Computed values

Calculations on CsKAg4Te2Se [C2/m] with HSE06 yield a calculated least direct gap of 0.62 eV and a calculated band gap with spin-orbit coupling of 0.56 eV.
Calculations on α′-NaV2O5 with r²SCAN+U yield a calculated least direct gap of 0.91 eV. Experimentally, NaV2O5 (Pmmn) has an optical gap of 0.9 eV (single crystal, 300 K, ellipsometry).
Calculations on Li3YCo2Zr2N6 [Cm] with HSE06 yield a calculated least direct gap of 1.75 eV.
With r²SCAN, we obtain for CaZnUO5 [Pnma] a calculated least direct gap of 2.20 eV.
With HSE06, we obtain for perovskite-type magnesium metagermanate a calculated least direct gap of 4.94 eV. As measured, MgGeO3 (Pbca) has an optical gap of 5.68 eV (polycrystal, 295 K, diffuse reflectance).
With HSE06, we obtain for Ga2AlAs3 [Cc] a calculated least direct gap of 1.86 eV.
Calculations on CsP2N3F2 [P4332] with HSEsol yield a calculated least direct gap of 5.24 eV, a density of 3.30 g/cm³ and an energy above competing phases of 27 meV/atom.
Calculations on potassium hexafluorophosphate (KPF6) [R-3] with HSE06 yield a calculated least direct gap of 10.08 eV.
Calculations on NaInSnO4 [Pmc2_1] with HSE06 yield a calculated least direct gap of 3.39 eV, a calculated band gap with spin-orbit coupling of 3.37 eV, a density of 6.19 g/cm³ and an energy above competing phases of -3 meV/atom.
Calculations on zinc-blende magnesium telluride with HSE06 yield a calculated least direct gap of 3.33 eV. Experiment gives MgTe (F-43m) a band gap of 3.5 eV (quoted in the Experimental column of Table 1).
With HSE06, we obtain for Cr2SiO6 [P4_2/mnm] a calculated least direct gap of 1.28 eV, a density of 4.82 g/cm³ and an energy above competing phases of 137 meV/atom.
Calculations on LuTe2 [C2/m] with HSE06 yield a calculated least direct gap of 1.55 eV.
Calculations on La2MoO6 [P-6] (no spin) with r²SCAN yield a calculated least direct gap of 1.81 eV. As measured, La2MoO6 (I-42m) has a band gap of 3.65 eV (powder, absorption edge from reflection spectrum).
With r²SCAN+rVV10, we obtain for GeW2S6 [P-1] a calculated least direct gap of 1.71 eV.
With r²SCAN, we obtain for Sr2TeO5 [Pnma] a calculated least direct gap of 2.99 eV.
Calculations on SrBC2 [C2/m] with HSE06 yield a calculated least direct gap of 1.54 eV.